At the r²SCAN level, ordered Sn0.5Si0.5C (Pmm2) shows an average DOS within approximately ±0.2 eV of the Fermi level of 0.296 states/eV per atom and an average electron speed at the Fermi level of 6.405 10⁵ m/s.

According to LDA, C4 Hf1 Si1 V2 (P3m1) has an average DOS within approximately ±0.2 eV of the Fermi level of 0.677 states/eV per atom.

At the PET-OMat-S (machine-learned potential) level, the hafnium molybdenum silicide HfMoSi (P-62m) shows a minimum optical phonon frequency ω_min at the Γ point (imaginary modes negative) of 90.83 cm-1.

At the CHGNet 0.3.0+D3(BJ) (machine-learned potential) level, the copper aluminum sulfide CuAlS2 (Pmn21) shows a volume per atom of 18 Å³ per atom. Measurements on CuAlS2 (I-42d) find a volume of 18.38 Å³/atom (diffraction).